Computed values

- CdFeSi2O6 (space group C2/c): PBE+U net spin moment 0.40 μ_B/atom
- CrPtTe₄ (space group P2/m), at 4 GPa: DFT (LDA) net spin moment 0.45 μ_B/atom
- PbSrRu₂O₆ (space group Fm-3m): DFT (PBEsol) (remark: doubtful: the k-mesh, or the interpolation on it, may be too coarse) net spin moment 0.34 μ_B/atom
- Mn₄Co₄CN (space group P4/mmm), at 1.5 GPa: DFT (LDA) net spin moment 0.59 μ_B/atom
- NiPSe₃ (space group R3), -0.75% biaxial strain in the (0001) plane: r2SCAN+rVV10 net spin moment 0.00 μ_B/atom
- SnCoVO₄ (space group Imma): DFT (r2SCAN) net spin moment 0.01 μ_B/atom
- Ba₄Co₆MoO₁₆ (space group Fmm2): PBE+U net spin moment 0.00 μ_B/atom
- RuPdGe (space group P4/nmm): DFT (PBE) (remark: doubtful) net spin moment 0.05 μ_B/atom
- MnNi₃ (space group Pm-3m), +0.8% biaxial strain in the (110) plane: DFT (LDA) net spin moment 0.99 μ_B/atom; vs measured: unstrained Ni0.75Mn0.25 (Pm-3m): saturation moment per atom 1.02 μB (atomically ordered)
- Fe₄Co₃Ni (space group Pmm2), +2% biaxial strain in the (010) plane, other dimensions held: DFT (PBEsol) net spin moment 1.94 μ_B/atom
- HfCr2Ta3N6 (space group Pmm2), on the lattice of HfTi2Ta3N6: DFT (r2SCAN) net spin moment 0.48 μ_B/atom
- FeCoPtNi (space group Pmmm), +2.4% biaxial strain in the (010) plane, other dimensions held: DFT (LDA) net spin moment 1.39 μ_B/atom; vs measured: unstrained Fe0.25Co0.25Ni0.25Pt0.25 (alloy, Fm-3m): saturation moment per atom 1.456 μB (50 K, isothermal magnetization curve)